Calculated properties

With PET-OMAD-S (machine-learned potential), we obtain for HfZr3AlN3 (space group P-6m2) a shear modulus (Hill average) of 111.4 GPa, a Young's modulus (Hill average) of 275.7 GPa, an elastic constant C11 of 318.7 GPa, an elastic constant C12 of 103.3 GPa, an elastic constant C13 of 111.0 GPa and an elastic constant C33 of 291.0 GPa. Calculations on Ge2As2Te5 (space group P-3m1) (under an applied pressure of 1 GPa) with DFT-LDA yield a volume of 25.9 Å³/atom. With SevenNet-0 (machine-learned potential), we obtain for Bi2RuFeO6 (space group R3) (-3% (11-20) biaxial strain, out-of-plane dimension fixed) an energy relative to the unstrained cell of 11.77 meV/atom and a mean in-plane stress, positive in tension of -4.642 GPa. Calculations on a 2D sheet of molybdenum(IV) telluride with DFT-LDA (remark: without LO-TO splitting) yield a highest zone-center phonon of 294 cm-1. With GGA-PBEsol, we obtain for rock salt zirconium(III) nitride a density of 7.410 g/cm³, a mean distance to the nearest neighbour of 2.276 Å, a lattice constant a of 4.552 Å and a mean distance from the Zr site to its 6 nearest neighbours of 2.276 Å. Measurements on it find a density of 7.09 g/cm³ (fcc) and a = 4.56 Å (cubic, 298 K). With GGA-PBEsol, we obtain for YScTaNbO8 (space group P2) (-3.6% strain along [001], no Poisson relaxation) an electron effective mass of 2.29 m_e. Calculations on WNiSi (space group Amm2) (+4.5% shear, axes [010] and [100]) with CHGNet 0.3.0 (machine-learned potential) yield an energy relative to the unstrained cell of 2.326 meV/atom and a shear stress of 1.496 GPa. Calculations on Cd2Zn3Se2Te3 (space group R3m) (in the unit cell of Mg2Zn3Se2Te3) with GGA-PBE yield a calculated band gap of 0.25 eV. Calculations on CaZnO2 (space group P-6m2) with GGA-PBE yield an electron effective mass of 0.19 m_e. With PBE0, we obtain for half-Heusler TiCoSb (space group F-43m) (+2.4% uniaxial strain along [110]) a calculated smallest direct gap of 3.030 eV. With PBE+U, we obtain for alpha-bismuth iron oxide ((0001)-plane biaxial strain: -1.5%) a largest spin moment on one atom of 4.114 μB. Measurements on unstrained BiFeO3 (R3c) find an ordered moment of 3.75 μB (for Fe). With GGA-PBE, we obtain for PbSiGe2 (space group P3m1) (in the unit cell of SnSiGe2) a density of states within about 0.4 eV of the Fermi level of 0.156 states/eV per atom. With r2SCAN meta-GGA, we obtain for Ba3SnTa2O9 (space group P63/mmc) (remark: doubtful) an electron effective mass of 1.20 m_e. With GGA-PBE, we obtain for NbTa2Si6 (space group C2/m) a density of 7.782 g/cm³, a mean distance to the nearest neighbour of 2.686 Å, a lattice constant a of 8.857 Å, a lattice constant b of 3.289 Å, a lattice constant c of 9.832 Å and a β of the conventional cell of 111.7 °. With r2SCAN meta-GGA, we obtain for Cd3HgS4 (space group P3m1) (uniaxial strain ∥ [11-20]: +2%) a mean transverse strain of -0.758 %. Calculations on VTaNbC3 (space group P3m1) with GGA-PBEsol yield a resistivity times mean free path, ρλ (along c) of 9.747 10⁻¹⁶ Ω m². Calculations on Mg3Zn2O5 (space group R-3m) with LAK yield an electron effective mass of 0.35 m_e. Calculations on Ti3VO8 (space group C2/m) with GGA-PBEsol yield a largest spin moment on one atom of 0.825 μB. Calculations on Cd3SeTe2 (space group P3m1) with HSE06@PBE yield a calculated band gap of 0.92 eV. Calculations on hcp metallic silver (space group P63/mmc) with GGA-PBEsol yield a volume of 16.7 Å³/atom. When it is measured, the volume is 17.81 Å³/atom (diffraction). With PBE+D3, we obtain for CuBeCl4 (space group P-4m2) (remark: doubtful: the run may have ended in a false, metastable or unconverged electronic or spin state) a magnetic moment of 0.00 μB/atom. Calculations on Ba2SbI (space group P3m1) with GGA-PBE yield an electron effective mass of 0.76 m_e. Calculations on h-BN (space group P63/mmc) with rVV10 (remark: doubtful) yield a lattice constant c of 6.638 Å. In experiments on it, a = 2.504, c = 6.661 Å (hexagonal (layered)). Calculations on SnGeSeTe (space group P4mm) (uniaxial strain ∥ [100]: +3%) with GGA-PBE yield a volume of 30.0 Å³/atom. Calculations on NaLaTi2O6 (space group P4/mmm) with WC yield a calculated smallest direct gap of 2.153 eV. With GGA-PBEsol, we obtain for InAlO3 (space group P63/mmc) ((0001)-plane biaxial strain: +1.5%) a calculated band gap of 2.15 eV. Calculations on Cd3Zn3S5Se (space group Cm) ((001)-plane biaxial strain: -0.5%) with GGA-PBEsol yield an electron effective mass of 0.13 m_e. Calculations on Mn2Co4SnSb (space group R-3m) with DFT-LDA yield a largest spin moment on one atom of 3.090 μB. With PET-MAD-S 1.6 (machine-learned potential), we obtain for Ca2BiCl (space group P3m1) a volume of 35.0 Å³/atom. Calculations on HfZr4O10 (space group R-3m) with MACE-MPA-0 (machine-learned potential) yield a lowest optical phonon at the zone centre (negative if imaginary) of 71.24 cm⁻¹. Calculations on zinc blende SiGe (space group F-43m) ((110)-plane biaxial strain: -1.6%) with GGA-PBE yield a volume of 21.5 Å³/atom. Calculations on fct CoPt (collinear AFM, moments changing sign from one (100) plane to the next) with GGA-PBE (remark: doubtful: it includes the strain energy of another functional's geometry) yield an energy relative to the ferromagnetic start of 109.2 meV per Co atom.